Simulation summary

LuCoScSbI2 [R3m, No. 160] was studied in r2SCAN+rVV10, where its crystallographic density Dx equals 6.46 g/cc, its E_compound − E_competing phases equals 90 meV per atom and its cohesive energy equals 4.25 eV per atom.

KRu4Sb12 [Im-3, No. 204] was studied in r2SCAN, where its crystallographic density Dx equals 7.69 g/cc, its E_compound − E_competing phases equals 9 meV per atom, its cohesive energy equals 3.58 eV per atom and its DOS(EF) equals 0.89 per eV per atom.

BeTe [F-43m] was studied in HSE06, where its volume equals 22.4 Å³/atom.

ScAl2SiSe4 [P-3m1, No. 164] was studied in HSE06, where its net magnetization equals 0.00 Bohr magnetons per atom.

Experiment gives Fe2O3 (R-3c) a mean surface energy of 1.35 J/m² (300 K). Within r2SCAN, the (20-1) surface of Fe2O3 [C2/m] is found to have a γ_surf of 0.73 J/m2.

The (105) surface of Co2Pt2N [I4/mmm] was studied in r2SCAN, where its workfunction equals 5.47 eV.

In experiments on Co2FeAl (Fm-3m), the saturation moment per atom is 1.35 μB (polycrystal, 4.2 K, SQUID magnetometry). full-Heusler Co2FeAl was studied in r2SCAN, where its net magnetization equals 1.25 Bohr magnetons per atom.

Within r2SCAN+U, MnV2(PO4)2 [P21/c] is found to have a theoretical energy band gap of 2.46 eV.

Within r2SCAN+rVV10, Cs2MgBr4 [I4/mmm] is found to have a bulk modulus K of 20 GPa.

Ti17Ta3PtAu11C16(0001) surface [P3m1, No. 156] was studied in the study of adsorption in BEEF-vdW (on RPBE's structures), where its BEEF-vdW ensemble spread of the H* binding energy equals 0.14 eV, its BEEF-vdW ensemble spread in ΔE_ads(OH) equals 0.19 eV and its standard deviation of E_ads(H) − E_ads(OH) over the BEEF-vdW ensemble equals 0.21 eV.

When Li2SrGeS4 (I-42m) is measured, the volume is 20.73 Å³/atom (293 K, diffraction). Within r2SCAN, Li2SrGeS4 [I-42m, No. 121] is found to have a volume of 21.0 Å³/atom.

Within PBEsol, Y17Zr20N40 [R3m, No. 160] is found to have a volume of 13.3 Å³/atom.